Simulation summary

Task: estimate the DFT-HSE06 result for Mg2CdNi3Zn2 [Immm].
Answer: bulk modulus 98 GPa

Task: estimate the DFT-r2SCAN result for Li6PO5I [F-43m].
Answer: volume 11.4 Å³/atom

Task: estimate the DFT-r2SCAN result for Pb2SeTe [P4/nmm] (+2.4% (001) biaxial strain) (remark: doubtful).
Answer: energy relative to the unstrained cell 13.51 meV/atom

Q: What does PET-OMAD-S (machine-learned potential) give for GaAlSb2 [R3m]?
A: The elastic constant C44 is 20.51 GPa, the Poisson's ratio (Hill average) is 0.269, the Vickers hardness (empirical estimate) is 3.848 GPa, the longitudinal speed of sound in a polycrystal is 4.079 km/s, the transverse speed of sound in a polycrystal is 2.295 km/s and the elastic Debye temperature is 246.9 K.
Measurements on Al0.5Ga0.5Sb (alloy, F-43m) find a Knoop hardness of 335 kgf/mm², or 3.29 GPa (polycrystal).

Task: estimate the DFT (LDA) result for KSbSe2 [R-3m] (remark: doubtful).
Answer: hole mass (harmonic mean over directions) 1.100 m_e

Task: estimate the rSCAN result for LiYAuGa [F-43m].
Answer: density of states within about 0.2 eV of the Fermi level 0.493 states/eV per atom

Q: What does r²SCAN+SOC give for ZrTa2W3 [P2/m] (using the TiTa2W3 cell parameters)?
A: The density of states within about 0.2 eV of the Fermi level is 0.923 states/eV per atom.

Task: estimate the DD-PBE0 result for HgZn2S3 [R3m].
Answer: calculated band gap 1.58 eV

Q: What does DFT-r2SCAN give for AgAlSe2 (silver aluminum selenide) [P-4m2] (+2.4% (001) biaxial strain)?
A: The calculated smallest direct gap is 1.171 eV.
Experiment gives unstrained AgAlSe2 (I-42d) a band gap of 2.55 eV.

Task: estimate the PET-OMat-S (machine-learned potential) result for TaNb5Co2 [I4/mmm].
Answer: lowest optical phonon at the zone centre (negative if imaginary) 59.67 cm⁻¹

Task: estimate the DFT-r2SCAN result for MgSnPSb [I2_12_12_1].
Answer: mean electron mass 0.12 m_e

Q: What does DFT-r2SCAN give for Cs2CaCd2S4 [C2/m] (uniaxial strain ε = -2.4% along [100])?
A: The energy relative to the unstrained cell is 2.274 meV/atom and the uniaxial stress, positive in tension is -1.055 GPa.

Task: estimate the DFT-r2SCAN result for NiAs-type aluminum arsenide.
Answer: lowest optical phonon at the zone centre (negative if imaginary) 164.1 cm⁻¹

Q: What does DFT-r2SCAN give for Sr3CaO4 [Pm-3m] (uniaxial strain ε = +0.5% along [001])?
A: The calculated band gap is 3.77 eV.

Task: estimate the SOGGA11 result for MgTiPtZn [F-43m].
Answer: energy of formation -0.61 eV/atom

Task: estimate the PBEsol+DMFT result for Ti4AlN2S [P-6m2].
Answer: largest lasting moment of a d shell in the paramagnet 0.118 μB, largest instantaneous moment of a d shell 1.551 μB and mass enhancement of the quasiparticles 1.195

Task: estimate the r²SCAN+rVV10 result for Ni4LiSb [C2/m].
Answer: volume 11.9 Å³/atom

Task: estimate the DFT-HSE06 result for RuGa2 [Fddd].
Answer: volume 13.9 Å³/atom

Q: What does DFT-PBEsol give for Ga5PAsSb3 [R3m]?
A: The elastic constant C44 is 31.15 GPa, the Poisson's ratio (Hill average) is 0.259, the Vickers hardness (empirical estimate) is 5.072 GPa, the longitudinal speed of sound in a polycrystal is 4.408 km/s, the transverse speed of sound in a polycrystal is 2.514 km/s and the elastic Debye temperature is 282.2 K.

Q: What does DFT (LDA) give for Mg2AlBiO6 [R3]?
A: The mean electronic relative permittivity is 4.312, the long-wavelength refractive index (mean over directions) is 2.077 and the birefringence (extraordinary less ordinary index) is -0.164.

Q: What does HSE06@PBE give for defect chalcopyrite HgAl2Te4?
A: The calculated smallest direct gap is 1.926 eV.

Q: What does rev-vdW-DF2 give for Cs6Au4BrCl [I4/mmm]?
A: The shear modulus (Hill average) is 9.24 GPa, the Young's modulus (Hill average) is 22.87 GPa, the highest zone-centre vibration of the computed cell is 106.5 cm⁻¹, the Poisson's ratio (Hill average) is 0.237, the longitudinal speed of sound in a polycrystal is 2.106 km/s and the transverse speed of sound in a polycrystal is 1.236 km/s.

Task: estimate the DFT-HSE06 result for Pd2CuIn [I4/mmm].
Answer: lowest optical phonon at the zone centre (negative if imaginary) 118.8 cm⁻¹

Task: estimate the PET-OMAD-S (machine-learned potential) result for V8Pd [I4/mmm] (remark: without LO-TO splitting).
Answer: top optical phonon 299 cm-1

Q: What does BLYP give for NbS2 (niobium disulfide) [P4_2/mnm] (2.5 GPa)?
A: The density of states within about 0.2 eV of the Fermi level is 0.600 states/eV per atom.

Task: estimate the PET-OMat-S (machine-learned potential) result for Ta2AlCo5 [C222].
Answer: energy of formation -0.23 eV/atom

Q: What does DFT-HSE06 give for SrCa2F6 [P-31m] (+1.6% (0001) biaxial strain, out-of-plane dimension fixed)?
A: The calculated smallest direct gap is 8.610 eV, the energy relative to the unstrained cell is 3.953 meV/atom and the mean in-plane stress, positive in tension is 2.241 GPa.

Q: What does PBEsol+DMFT give for T′-lanthanum cuprate (-1.5% (100) biaxial strain)?
A: The largest lasting moment of a d shell in the paramagnet is 0.159 μB, the largest instantaneous moment of a d shell is 0.735 μB and the mass enhancement of the quasiparticles is 1.496.

Task: estimate the DFT (LDA) result for B2NP [P3m1] (+3% (10-10) biaxial strain, out-of-plane dimension fixed).
Answer: energy relative to the unstrained cell 28.39 meV/atom and mean in-plane stress, positive in tension 17.03 GPa

Q: What does DFT-r2SCAN give for Au2Cu3 [I4/mmm] (at 12 GPa)?
A: The change in volume is -6.272 %.

Q: What does PBE0+SOC give for In2Al5As4P3 [R3m] (+1% (0001) biaxial strain)?
A: The calculated smallest direct gap is 2.441 eV.

Task: estimate the BEEF-vdW result for Ti6AlSn [P4/mmm].
Answer: energy of formation -0.25 eV/atom